GFN1-xTB (tight binding) run on WMo3S8 (Pmm2), +1.8% shear strain between [100] and [010] (remark: doubtful: it relaxed to a cell whose proportions differ from the given one's by over 8%) finished: strain energy = 0.146 meV atom⁻¹, stress in shear = 0.147 GPa
PET-MAD-S 1.6 (machine-learned potential) run on marcasite-type RuTe2 (Pnnm) finished: cell volume per atom = 23 Å³/atom; vs experimental value: volume 22.66 Å³/atom (diffraction)